DFT results

PET-MAD-S 1.6 (machine-learned potential) predicts that ordered Hf₀.₅Ti₀.₅Ge in #65 has a volume per atom of 17.1 Å^3/atom.

r2SCAN meta-GGA gives ZrMn₄Al₈ in #139 (4 GPa) a volume per atom of 13.6 Å^3/atom.

r2SCAN meta-GGA predicts that K₂PbClF₆ in #225 has a volume per atom of 21.3 Å^3/atom.

MACE-MPA-0 (machine-learned potential) predicts that MgSiN2 in R3m has a volume per atom of 11.1 Å^3/atom.

r2SCAN meta-GGA predicts that AgInTe₂ in #166 has a volume per atom of 27.2 Å^3/atom. In experiments on AgInTe2 (I-42d), the volume is 33.02 Å³/atom (diffraction).

CHGNet 0.3.0 (machine-learned potential) gives zinc-blende SnS a volume per atom of 33.6 Å^3/atom. Measurements on SnS (Pnma) find a volume of 24.19 Å³/atom (diffraction).

PET-MAD-S 1.6 (machine-learned potential) predicts that W₃GeSi₅ in #44 has a volume per atom of 13.6 Å^3/atom.

DFT-LDA gives ordered W₀.₅Mo₀.₅Se₂ in #187 (+1.2% (0001) biaxial strain) a volume per atom of 20.0 Å^3/atom.

GFN1-xTB (tight binding) predicts that ordered In₀.₅Ga₀.₂₅Al₀.₂₅N in #156 (uniaxial strain ∥ [0001]: +2.4%) has a volume per atom of 15.0 Å^3/atom.

PET-OMAD-S (machine-learned potential) predicts that Cs₂CuSbF₆ in #123 (5 GPa) has a volume per atom of 16.5 Å^3/atom.

DFT (PBEsol) gives Ba2SnTe4 in I4/mmm a volume per atom of 39.0 Å^3/atom.

SevenNet-0 (machine-learned potential) predicts that ordered Hf₀.₅Ti₀.₅O₂ in #113 (+2.4% (001) biaxial strain) has a volume per atom of 12.1 Å^3/atom.